crystal	space group	case	functional	remark	result	expt.
Zr3TiO8	I-42m, No. 121	-	r2SCAN	-	theoretical density 5.61 g/cm³; formation energy ΔE_cp relative to the most competing phases 22 meV per atom; atomisation energy per atom 7.32 eV per atom	-
Ag2BeGeTe4	I-4, No. 82	-	r²SCAN+rVV10	-	average volume per atom 28.2 A^3/atom	-
hexagonal perovskite cesium cadmium trichloride	-	-	r²SCAN+rVV10	-	magnetic moment 0.00 Bohr magnetons per atom	-
NaBa2WO5(OH)	Cm	-	r2SCAN	-	computed smallest valence-to-conduction band separation at the same k-point 3.84 eV	-
Ba(BH4)Br	R3m, No. 160	-	r²SCAN+rVV10	without LO-TO splitting	maximum zone-center phonon frequency (no LO-TO splitting) 2393 cm^-1	-
KTl2ScCl6	Fm-3m, No. 225	-	r2SCAN	-	magnetic moment 0.00 Bohr magnetons per atom	-
CaAcRh4	F-43m	-	PBEsol	-	ω_log 13.1 meV; London magnetic penetration depth of the defect-free crystal 59 nm; clean-limit coherence length 426 nm; electron–phonon coupling constant times mean square phonon energy 102 meV²	-
LiMg2TcN4	Pnma, No. 62	-	r2SCAN	-	theoretical density 3.42 g/cm³; formation energy ΔE_cp relative to the most competing phases 7 meV per atom; atomisation energy per atom 4.50 eV per atom	-
Li3Au	Fm-3m, No. 225	-	anisotropic Eliashberg theory in PBEsol	-	critical temperature within the anisotropic Migdal–Eliashberg formalism 1.4 K	-
gamma-tellurium(IV) oxide	-	-	r2SCAN	-	computed smallest valence-to-conduction band separation at the same k-point 3.66 eV	TeO2 (alpha-TeO2 (paratellurite), P41212): smallest direct gap = 3.79 eV (powder, diffuse reflectance spectroscopy)
KSCN (potassium sulfocyanide)	Ima2, No. 46	-	r2SCAN	without LO-TO splitting	maximum zone-center phonon frequency (no LO-TO splitting) 2100 cm^-1	-
RaAg2	P6/mmm, No. 191	wavelength: 633, thickness: 10	r²SCAN, from the optical spectrum	-	ħω_p (Drude) 4.14 eV	-
K2SnBi	P4/mmm	-	r²SCAN+rVV10	-	theoretical density 5.22 g/cm³; formation energy ΔE_cp relative to the most competing phases 187 meV per atom; atomisation energy per atom 2.24 eV per atom; density of states at the Fermi level 0.47 per eV per atom	-
Cs2RbAlF6	Fm-3m, No. 225	-	r2SCAN	-	average volume per atom 18.4 A^3/atom	-
Th2Te	P6_3/mmc, No. 194	-	r2SCAN	-	formation energy -0.61 eV per atom	-
Y2RuRhI	P6_3mc, No. 186	-	r²SCAN+rVV10	-	formation energy -0.75 eV per atom	-